We ran r2SCAN+D3(BJ) on In₄SSe₃Te₂ (R3m) (remark: without LO-TO splitting) and found that its highest zone-center phonon frequency is 247 cm⁻¹.
When magnesium metasilicate post-perovskite (Cmcm) ([010]–[100] shear strain: +3.38%) is calculated with r2SCAN meta-GGA (remark: without LO-TO splitting), the highest zone-center phonon frequency is 831 cm⁻¹. When unstrained MgSiO3 (R-3) is measured, the highest zone-centre phonon is 802 cm⁻¹ (powder, 293 K, Raman spectroscopy).
When BeTe₄Zn₃ (I-42m) (under biaxial strain of +1% in the (001) plane) is calculated with r2SCAN meta-GGA (remark: without LO-TO splitting), the highest zone-center phonon frequency is 420 cm⁻¹.
When HgMnS₂ (Pmc2₁) is calculated with r2SCAN meta-GGA (remark: not the ground state; without LO-TO splitting), the highest zone-center phonon frequency is 301 cm⁻¹.
We ran DFT (PBEsol) on O₂ScY (R-3m) (at p = 12 GPa) (remark: without LO-TO splitting) and found that its highest zone-center phonon frequency is 695 cm⁻¹.
When Ag₂O₄SiZn (Pc) (-0.5% axial strain in the [001] direction) is calculated with DFT (PBEsol) (remark: without LO-TO splitting), the highest zone-center phonon frequency is 900 cm⁻¹.
We ran MACE-MPA-0 (machine-learned potential) on MnNiSi4 (P4/mmm) (remark: without LO-TO splitting) and found that its highest zone-center phonon frequency is 415 cm⁻¹.
When O₈Sr₆Zr (Fm-3m) (at p = 6 GPa) is calculated with DFT (PBEsol) (remark: without LO-TO splitting), the highest zone-center phonon frequency is 581 cm⁻¹.